Pb2BiI (#166) by PBEsol → cell volume per atom 35.8 Å^3/atom
Fe12GaSn (#10) by PBEsol → cell volume per atom 11.9 Å^3/atom
VSe2N3Cl2 (#2) by r2SCAN+D3(BJ) → cell volume per atom 19.2 Å^3/atom
ZrTaSi (#139) by PBEsol → cell volume per atom 17.7 Å^3/atom
CsBeF3 (#19) by PBEsol → cell volume per atom 18.5 Å^3/atom; vs experiment: CsBeF3 (Pnma): volume = 18.54 Å³/atom (diffraction)
RhCo (#10) by PBEsol → cell volume per atom 12.1 Å^3/atom
RhPt4 (#166) by PET-OMAD-S (machine-learned potential) → cell volume per atom 14.7 Å^3/atom
Mn5Ir (#189) by PBEsol → cell volume per atom 11.0 Å^3/atom
Na2Li2PtO4 (#8) by HSE06 → cell volume per atom 12.2 Å^3/atom
Cu4CaCdSi2Te8 (Amm2) by r²SCAN → cell volume per atom 28.9 Å^3/atom
Ti4Ru5Si (P4/mmm) by r²SCAN → cell volume per atom 14.0 Å^3/atom
TiAu9 (#12) by r²SCAN → cell volume per atom 17.3 Å^3/atom
MgZn2O3 (#164) by r2SCAN+D3(BJ)-ATM → cell volume per atom 9.5 Å^3/atom
V5Ni (#65) by PBEsol → cell volume per atom 12.4 Å^3/atom
NbV3O8 (#6) by r²SCAN → cell volume per atom 11.4 Å^3/atom
Bi2Sb2S3Te3 (#6) by r2SCAN+D3(BJ)+SOC → cell volume per atom 30.2 Å^3/atom
CrIr2Rh (#119) by MACE-MPA-0 (machine-learned potential) → cell volume per atom 13.9 Å^3/atom
BaAuAs (#63) by r²SCAN → cell volume per atom 27.5 Å^3/atom
KNaCa2Br6 (#146) by PBEsol+D3 → cell volume per atom 31.1 Å^3/atom
InGa3Te10 (Cm) by PET-OMAD-S+D3(BJ) (machine-learned potential) → cell volume per atom 29.1 Å^3/atom
Ca2CrNbO6 (#14) by HSE06 (remark: not the ground state) → cell volume per atom 11.4 Å^3/atom
Y3PAs2 (C2/m) by r²SCAN → cell volume per atom 24.1 Å^3/atom
CaTiIrGa (#216) by r²SCAN → cell volume per atom 16.6 Å^3/atom
Pt2Au (#139) by r²SCAN → cell volume per atom 16.0 Å^3/atom
Y4Mn3Re3Ni2Si8 (#121) by r²SCAN → cell volume per atom 16.3 Å^3/atom
Ti3W (#63) by r2SCAN+SOC → cell volume per atom 16.5 Å^3/atom
LaRhAsO (#129) by r²SCAN → cell volume per atom 18.2 Å^3/atom
Ag8SbP2 (#12) by PET-MAD-S 1.6 (machine-learned potential) → cell volume per atom 19.2 Å^3/atom
Sn3Sb6Te11Se (Cm) by rev-vdW-DF2 → cell volume per atom 32.3 Å^3/atom
Ta2V2GaGe (C2/m) by PBEsol → cell volume per atom 14.8 Å^3/atom
ZrNiPt7 (#42) by SevenNet-0 (machine-learned potential) → cell volume per atom 15.7 Å^3/atom
Na2AlGaP2H2 (#8) by PET-MAD-S 1.6+D3(BJ) (machine-learned potential) → cell volume per atom 16.8 Å^3/atom